First-principles data

Calculations on LiPt7 in Fm-3m with PET-OMat-S (machine-learned potential) yield a mean atomic volume of 15.1 A^3/atom. As measured, LiPt7 (Fm-3m) has a volume of 14.41 Å³/atom (diffraction).
With GGA-PBEsol, we obtain for BiMn2SbO6 in R3 (+2.25% (0001) biaxial strain) a mean atomic volume of 12.4 A^3/atom.
Calculations on Zn3GeO4 in R3m (+1% biaxial strain in the (0001) plane) with vdW-DF2 (remark: doubtful: the gap is so narrow that the bands may be crossed or inverted) yield a theoretical band gap E_g of 0.06 eV.
With PBE0, we obtain for HfTiI8 in P2 a theoretical band gap E_g of 2.55 eV.
Calculations on CoNiGeSi in P21/m (+2.25% uniaxial strain along [001], other dimensions held) with GGA-PBE yield an average nearest-neighbor distance ⟨d_NN⟩ of 2.322 Å, a shortest center-to-vertex distance in the Si coordination polyhedron of 2.268 Å and a longest Si bond length in the first coordination shell of 2.403 Å.
With r²SCAN, we obtain for wurtzite aluminum monophosphide a theoretical E_g (direct) of 2.928 eV. Measurements on AlP (F-43m) find a smallest direct gap of 3.6 eV (298 K, at zone centre).
With B3LYP, we obtain for Al3PAs2 in Imm2 a theoretical band gap E_g of 2.96 eV.
With AM05, we obtain for AgAu3O2 in R-3m (remark: without LO-TO splitting) a highest phonon wavenumber at q = 0 (without LO–TO splitting) of 570 cm-1.
Calculations on GaCrP in P-62m with PET-OMat-S (machine-learned potential) (remark: without LO-TO splitting) yield a highest phonon wavenumber at q = 0 (without LO–TO splitting) of 369 cm-1.
With PBE+D3(BJ), we obtain for InGa3Te4 in P3m1 (uniaxially strained by -2% along [1-100]) a lattice parameter a of 4.082 Å, a c of 16.87 Å, a density of 5.620 g cm⁻³, an average nearest-neighbor distance ⟨d_NN⟩ of 2.620 Å, a shortest center-to-vertex distance in the In coordination polyhedron of 2.612 Å and a longest In bond length in the first coordination shell of 2.815 Å.
Calculations on CsPbI3 in Pm-3m with r²SCAN yield an effective mass of electrons of 0.18 m₀.
With PBE+D3, we obtain for Mg2Zn5STe6 in R3m a theoretical band gap E_g of 0.67 eV.